DFT results

Crystal  Symmetry  Case  measured  Functional  Theoretical energy gap [eV]
lanthanum yttrium oxide  P3m1  +1.5% [0001] uniaxial strain  -  PBE  4.1
fluorite hafnium oxide  -  16 GPa  HfO2 (amorphous) at ambient pressure: band gap 5.7 eV (electron energy loss spectroscopy)  HSE06  5.8
GeNbCSn  P3m1  -  -  LDA  0.0
CsCl-type thallium iodide  Pm-3m  -  TlI (Cmcm): band gap 2.87 eV (single crystal, 2 K, polarised reflectance)  LDA  1.2
lithium aluminum disulfide  P3m1  (0001) biaxial strain, ε = +1.5%  -  HSE06  2.5
B3NP2  Imm2  -  -  HSE06@PBE  1.5
K2CuBiI6  Fm-3m  -  -  r2SCAN+D3(BJ)  0.5
MoVS3Te  P3m1  -  -  PBE+D3(BJ)  0.0
cubic perovskite KPbBr3  Pm-3m  -  -  HSE06@PBE  2.1
tungsten disulfide  P6_3/mmc  (0001) plane strained biaxially by +3%, remaining dimensions unchanged  unstrained WS2 (P63/mmc): band gap 1.32 eV (indirect, bulk)  GW (G₀W₀@PBE)  1.1
In2GaAlSe6  Cm  -  -  HSE06@PBE  1.8
Na8GaNbO8  C2/m  -  -  LDA  0.0